r2SCAN0 gives P substituting for Se in In4TeSeS2 in P3m1 (under -1.5% of biaxial strain in the (0001) plane (on the ordered crystal's own axes), 1 in 4) (remark: doubtful) a total spin moment per cell of 0.500 Bohr magnetons and a largest on-site spin moment of 0.088 Bohr magnetons.
When SrF2 (Fm-3m) is measured, the ionisation energy is 10.96 eV (printed as work function, Fermi energy plus half the gap). HSE06@PBE predicts that fluorite-type strontium difluoride(311) surface (slab thickness = 10.6 Å) has an ionization potential of 8.72 eV.
PBE predicts that the (10-10) surface of sudburyite (palladium monoantimonide) (slab thickness = 10.7 Å) (remark: doubtful) has a density of states N(E) averaged over approximately EF ± 0.2 eV of 0.615 states/eV per atom.
PBEsol gives In2Ga2AlAs5 in Cm a formation enthalpy of -0.28 eV per atom.
PET-OMat-S (machine-learned potential) gives Ta3Ge5Si in C2, monoclinic (remark: without LO-TO splitting) a top zone-centre optical mode of 343 1/cm.
When Mn2V2O7 (alpha, triclinic, P-1) is measured, the ordered moment is 5.19 μB (single crystal, for Mn, 4 K, single-crystal neutron diffraction refinement). LDA predicts that Mn2V2O7 (manganese(II) pyrovanadate) in C2/m, monoclinic has a modulus of rigidity (Hill average) of 47.47 GPa, a VRH Young's modulus of 128.1 GPa, a largest on-site spin moment of 3.518 Bohr magnetons, a ν_VRH of 0.349, a speed of sound (longitudinal, polycrystalline) of 6.952 km s⁻¹ and a transverse sound velocity vt of the polycrystalline aggregate of 3.346 km s⁻¹.
PBEsol gives the (010) surface of Pt2GeSi in P21/m (3.7 Å film) a vacuum work function of 4.94 eV.
RPBE predicts that NbSi7C8 in P3m1, trigonal has a density of states N(E) averaged over approximately EF ± 0.4 eV of 0.125 states/eV per atom.